When a (01-15)-oriented surface of Al2F7 (R3m, No. 160) is calculated with r²SCAN (remark: may be polar), the surface energy is 0.95 J/m2.
We ran r²SCAN+rVV10 on Ge3K2Sr14Te9 (P2, No. 3) and found that its shear modulus is 20 GPa and its Young's modulus is 50 GPa.
We ran a hybrid's calculation of manganese's light (HSE06 ΔSCF on r²SCAN+U's structure, scaled to measurement) on ordered Mg1.5Zn0.5NF (Imm2, No. 44) and found that its energy of Mn²⁺'s emission is 1.64 eV.
We ran r²SCAN on La4NaPd15 (P4/mmm, No. 123) and found that its bulk modulus is 116 GPa.